Task: estimate the GGA-PBE result for the (11-20) surface of hexagonal TaPbS2 in P6_3/mmc (5.1 Å film).
Answer: ⟨dNN⟩ 2.536 angstrom, distance between the top and bottom atomic planes of the slab 3.595 angstrom and shortest interatomic contact 2.361 angstrom

Q: What does SCAN give for the (110) surface of SiO2 in C2221 (8.8 Å film)?
A: The calculated direct gap Eg,dir is 3.296 eV.
Measurements on bulk SiO2 (P42/mnm) find an optical gap of 8.75 eV (single crystal, 290 K, optical absorption threshold).

Q: What does GGA-PBE give for the (0001) surface of rh-In2O3 (14.6 Å film)?
A: The ionization potential (IP) is 6.40 eV.
In the lab, In2O3 (Ia-3) shows an ionisation energy of 8.15 eV.

Task: estimate the PBE+D3(BJ) result for an isolated sheet of monoclinic BiSb3Te6 in Pm (1 layer).
Answer: ⟨dNN⟩ 3.020 angstrom, vertical height h between the lowest and highest atoms 7.475 angstrom, length of lattice vector a 4.261 angstrom and cell parameter along the b axis 7.401 angstrom

Task: estimate the MS2 result for cubic Au in Fm-3m.
Answer: D(E) averaged from about 0.4 eV below to about 0.4 eV above EF 0.275 states/eV per atom

Task: estimate the GGA-PBEsol result for the (11-20) surface of ZnSiN2 in P3m1 (7.6 Å film).
Answer: ionization potential (IP) 5.25 eV

Task: estimate the GGA-PBE result for the (010) surface of orthorhombic Ta6CN5 in Amm2 (13.7 Å film).
Answer: γ_surf 3.17 J/m2

Q: What does GGA-PBE give for neutral V_Al (4-fold site) in sillimanite (Al2SiO5) in Pnma (32-atom cell)?
A: The calculated widest band gap in the vicinity of the Fermi level is 4.314 eV and the calculated occupied-unoccupied gap is 0.302 eV.
Measurements on undoped Al2SiO5 (Pnma) find a band gap of 9.1 eV (single crystal, XPS valence edge plus core-level electron energy loss onset).

Task: estimate the PET-OMAD-S (machine-learned potential) result for neutral V_Mo (site 1 of 2) in trigonal ordered W0.25Mo0.75N in P-3m1 (32-atom cell, from the pure elements).
Answer: E_form 0.33 eV

Task: estimate the GGA-PBE result for the (001) surface of pyrite-type GeO2 (9.5 Å film).
Answer: calculated band gap Eg 2.02 eV
Experimentally, bulk GeO2 (rutile, P42/mnm) has a band gap of 4.68 eV.

Task: estimate the PBE+D3(BJ) result for an isolated sheet of beta-InSe in P6_3/mmc (2 layers) (remark: doubtful).
Answer: orientationally averaged effective hole mass (harmonic average) 2.389 m₀

Q: What does GGA-PBEsol give for tetragonal SrPbTi2O6 in I-42m?
A: The max. Γ phonon freq. (computed cell) is 803.3 1/cm.

Q: What does PBE0@PBE give for the (101) surface of Bi2O2Se in I4/mmm (11.2 Å film)?
A: The ionization potential (IP) is 5.53 eV.
Experimentally, Bi2O2Se (I4/mmm) has an ionisation energy of 5.1 eV (n-type, valence band level).

Q: What does GGA-PBE give for orthorhombic PdGe?
A: The E_form is -0.45 eV atom⁻¹.

Q: What does GGA-PBEsol give for the (001) surface of S-MgCuAl2 (14.1 Å film)?
A: The γ_surf is 1.57 J/m2.

Task: estimate the WC result for rock-salt HfC in Fm-3m.
Answer: D(E) averaged from about 0.4 eV below to about 0.4 eV above EF 0.148 states/eV per atom

Q: What does PET-OMAD-S+D3(BJ) (machine-learned potential) give for the (11-20) surface of rhombohedral ordered GaP0.2As0.8 in R3m (7.9 Å film)?
A: The γ_surf is 0.96 J/m2.

Q: What does LDA give for an isolated sheet of 1T-SnSe2 (2 layers)?
A: The me* is 0.30 m₀.

Q: What does GGA-PBEsol give for the (10-10) surface of hexagonal LiC6 in P6/mmm (7.5 Å film)?
A: The γ_surf is 4.05 J/m2.

Task: estimate the HSE06@PBE result for an isolated sheet of trigonal HfSSe in P3m1 (2 layers).
Answer: calculated direct gap Eg,dir 2.525 eV

Task: estimate the GGA-PBE result for the (110) surface of tetragonal FeNi2 in I4/mmm (5.3 Å film).
Answer: ⟨dNN⟩ 2.467 angstrom, distance between the top and bottom atomic planes of the slab 3.550 angstrom and shortest interatomic contact 2.457 angstrom

Q: What does HSE give for an isolated sheet of Pt3Se4S2?
A: The ionization potential (IP) is 6.44 eV.

Task: estimate the GGA-PBEsol result for hexagonal CoAl in P-6m2.
Answer: net magnetization 0.29 Bohr magnetons per atom

Q: What does GGA-PBEsol give for the (11-20) surface of rhombohedral BiSb in R3m (8.9 Å film)?
A: The γ_surf is 0.38 J/m2.